Simulation summary

DFT (r2SCAN) gives orthorhombic In3 Mg1 Sc4 [Pmma] a lattice parameter a of 10.27 angstrom, a b of 6.531 angstrom and a lattice parameter c of 5.327 angstrom.
DFT (r2SCAN) gives Cr3Si-type Nb3Al a lattice parameter a of 5.179 angstrom, a density of 7.309 g/cm³, an average nearest-neighbor distance of 2.666 angstrom and a mean Al–neighbor distance (12 nearest neighbors) of 2.895 angstrom. When it is measured, a = 5.182 Å (polycrystal, X-ray diffraction) and the density is 7.3 g/cm³ (A15).
DFT-PBEsol gives the (11-20) face of hexagonal As1 Ca2 Cu2 P1 [P-6m2] (6.1 Å thick layer) a γ_surf of 1.24 J/m2.
hybrid DFT (HSE06) gives the (010) face of orthorhombic Nb1 O8 Ti1 W2 [Cmm2] (3.4 Å thick layer) a D(E) averaged from about 0.2 eV below to about 0.2 eV above E_F of 0.214 states/eV per atom.
SCAN+rVV10 gives a neutral sulfur-on-selenium antisite in a sheet of Hf3 S3 Se2 Te1 (36-atom supercell) a computed widest gap in the density of states around E_F of 0.929 eV and a computed highest occupied to lowest unoccupied eigenvalue gap of 0.929 eV.
DFT (r2SCAN) predicts that monoclinic Ba2 Hf1 O14 Sn4 Zr1 [C2] has an average volume per atom of 15.9 Å3/atom.
DFT-PBEsol gives the (110) face of orthorhombic Al1 Cu1 Ni2 [Pmmm] (4.1 Å thick layer) a vacuum work function of 4.78 eV.
DFT (r2SCAN) predicts that the (110) face of half-Heusler TaCoSn [F-43m] (8.3 Å thick layer) (remark: doubtful: the gap is so narrow that the bands may be crossed or inverted) has a computed smallest direct gap of 0.045 eV.